DFT results

When Cu₂GaAlO₄ (P-3m1, #164) is calculated with hybrid DFT (HSE06), the total magnetic moment per atom is 0.0 μ_B/atom.
When Ba4BiSbO (I4mm) is calculated with r²SCAN+rVV10, the total magnetic moment per atom is 0.0 μ_B/atom.
When Zr₅NbC₆ (C2/m, #12) is calculated with DFT (r2SCAN), the total magnetic moment per atom is 0.0 μ_B/atom.
When spinel ZnIn₂O₄ (Fd-3m, #227) is calculated with r²SCANh, the total magnetic moment per atom is 0.0 μ_B/atom.
When PaTaO₅ (C2/c, #15) is calculated with r²SCAN+rVV10, the total magnetic moment per atom is 0.0 μ_B/atom.
When Sc₂Mg₃Ni₂ (Cmmm, #65) is calculated with DFT (r2SCAN), the total magnetic moment per atom is 0.0 μ_B/atom.
When stannite Cu2HgGeTe4 (I-42m) is calculated with r²SCAN+rVV10, the total magnetic moment per atom is 0.0 μ_B/atom.
We ran DFT (r2SCAN) on Tl₂Se₃ (Cc, #9) and found that its total magnetic moment per atom is 0.0 μ_B/atom.
When MgPt5As (P4/mmm) is calculated with DFT (r2SCAN), the total magnetic moment per atom is 0.0 μ_B/atom.
We ran DFT (r2SCAN) on Sc₂Ge₃ (Immm, #71) and found that its total magnetic moment per atom is 0.0 μ_B/atom.
When La3Ag11 (Immm) is calculated with r²SCAN+rVV10, the total magnetic moment per atom is 0.0 μ_B/atom.
We ran r²SCAN+U+rVV10 on melilite-type Ba₂CoGe₂O₇ and found that its total magnetic moment per atom is 0.0 μ_B/atom. Experiment gives Ba2CoGe2O7 (P-421m) a saturation moment per atom of 0.2583 μB (in a saturating field, along c, 0.5 K, pulsed-field magnetization).
When FeAl5 (I4/mcm) is calculated with DFT (r2SCAN), the total magnetic moment per atom is 0.0 μ_B/atom.
When As₂OS₂ (P4/nmm, #129) is calculated with HSE06+D3, the total magnetic moment per atom is 0.0 μ_B/atom.
When HfZr₂O (C2/c, #15) is calculated with r²SCAN+rVV10, the total magnetic moment per atom is 0.0 μ_B/atom.
We ran DFT (r2SCAN) on Cu₂ZnSiSe₂S₂ (Pc, #7) and found that its total magnetic moment per atom is 0.0 μ_B/atom.